Computed values

Q: What does HSE06 give for Pb2GeS3 [Amm2, #38] (keeping the Pb2SnS3 lattice)?
A: The theoretical smallest valence-to-conduction band gap at the same k-point is 1.682 eV.

Q: What does HSE06 give for ordered Ga0.5Al0.5P0.25As0.75 [P3m1, #156]?
A: The theoretical smallest valence-to-conduction band gap at the same k-point is 1.892 eV and the m_h* (harmonic average over directions) is 0.236 m_0.

Q: What does PBEsol give for InAl7As7P [Cm]?
A: The theoretical smallest valence-to-conduction band gap at the same k-point is 1.371 eV.

Q: What does PBEsol give for NaAgZnSnS4 [I-4, #82]?
A: The theoretical smallest valence-to-conduction band gap at the same k-point is 0.830 eV.

Task: estimate the DD-RSH-CAM result for InGaS3 [Cmc21].
Answer: theoretical smallest valence-to-conduction band gap at the same k-point 3.347 eV
In the lab, InGaS3 (P61) shows a band gap of 2.73 eV (imaging spectroscopic ellipsometry).

Q: What does HSE06 give for PbMg2SeTe2 [Cm]?
A: The theoretical smallest valence-to-conduction band gap at the same k-point is 2.531 eV.

Q: What does HSE06+D3(BJ) give for C8H6I4 [P-1, #2]?
A: The theoretical smallest valence-to-conduction band gap at the same k-point is 3.559 eV and the m_h* (harmonic average over directions) is 1.129 m_0.

Q: What does B3LYP give for LiAcFeH6 [P3m1]?
A: The theoretical smallest valence-to-conduction band gap at the same k-point is 3.129 eV.

Task: estimate the DD-r2SCANH result for PF3 [P63] (at 3 GPa).
Answer: theoretical smallest valence-to-conduction band gap at the same k-point 10.34 eV

Q: What does HSE06 give for CdHgZn2S4 [I-42m]?
A: The theoretical smallest valence-to-conduction band gap at the same k-point is 2.044 eV.

Task: estimate the HSE06 result for NaCuCdS2 [P3m1] (at 3 GPa).
Answer: theoretical smallest valence-to-conduction band gap at the same k-point 1.393 eV

Task: estimate the HSE06 result for RhBiSe [P213, #198] ((111) plane strained biaxially by +3%).
Answer: theoretical smallest valence-to-conduction band gap at the same k-point 0.945 eV, strain energy 22.01 meV per atom and ⟨σ_∥⟩ (tension positive) 5.518 GPa

Q: What does B3PW91 give for ordered CuInSi0.5Ge0.5Se4 [C2, #5]?
A: The theoretical smallest valence-to-conduction band gap at the same k-point is 2.193 eV.

Q: What does HSE06 give for ScGe2BiTe5 [P3m1]?
A: The theoretical smallest valence-to-conduction band gap at the same k-point is 1.005 eV and the m_h* (harmonic average over directions) is 0.222 m_0.

Task: estimate the MS-B86bl result for C2H4Sb4 [Cc, #9].
Answer: theoretical smallest valence-to-conduction band gap at the same k-point 1.332 eV

Q: What does vdW-DF-cx give for ordered Cd0.2Zn0.8Se0.6Te0.4 [Cm, #8] ((001) plane strained biaxially by -0.8%)?
A: The theoretical smallest valence-to-conduction band gap at the same k-point is 0.602 eV.